Computed values

Zr2CrTi2Mn (Cmcm) was studied in PET-OMat-S (machine-learned potential), where its bulk modulus equals 117 GPa.
Nb2PdPtGe2 (Pmc21) was studied in SG4, where its density of states within about 0.4 eV of the Fermi level equals 0.619 states/eV per atom.
Cu3AsS3Se (Cm) was studied in MACE-MPA-0 (machine-learned potential), where its lowest optical phonon at the zone centre (negative if imaginary) equals 72.83 cm⁻¹.
Within r2SCAN+rVV10, MnC18N5H16O4 (P-1) (+1.5% uniaxial strain along [001]) (remark: without LO-TO splitting) is found to have a highest zone-center phonon frequency of 3197 cm-1.
Mn5S6 (P-31c) was studied in OFR2 (remark: not the ground state), where its density of states within about 0.4 eV of the Fermi level equals 0.659 states/eV per atom, its spin polarisation near the Fermi level equals -12.13 % and its largest spin moment on one atom equals 3.559 μB.
Within MACE-MPA-0 (machine-learned potential), GeMn2F6 (P-31m) is found to have a lowest optical phonon at the zone centre (negative if imaginary) of -130.5 cm⁻¹.
Within SevenNet-0 (machine-learned potential), Ni4CoSn (C2/m) is found to have a lowest optical phonon at the zone centre (negative if imaginary) of 117.9 cm⁻¹.
Within PET-OMat-S (machine-learned potential), V3Cr3Ge2 (Pmm2) is found to have a bulk modulus of 199 GPa.
C16H24B2P2 (P-1) was studied in rVV10, where its hole mass (harmonic mean over directions) equals 2.031 m_e.
YRh2AlGe (P4/nmm) was studied in SevenNet-0 (machine-learned potential), where its lowest optical phonon at the zone centre (negative if imaginary) equals 41.49 cm⁻¹.
Within r2SCAN, NaInGa4Se8 (P-42m) is found to have a computed band gap of 1.04 eV.
gamma′-Ni3Al (Pm-3m) was studied in WC (remark: doubtful: the smearing may have much effect on the result), where its density of states within about 0.2 eV of the Fermi level equals 1.082 states/eV per atom, its mean Fermi velocity equals 2.175 10⁵ m/s, its spin polarisation near the Fermi level equals -16.55 % and its largest spin moment on one atom equals 0.142 μB. As measured, it has an ordered moment of 0.075 μB (cubic Cu3Au type (L1_2), for Ni, magnetisation).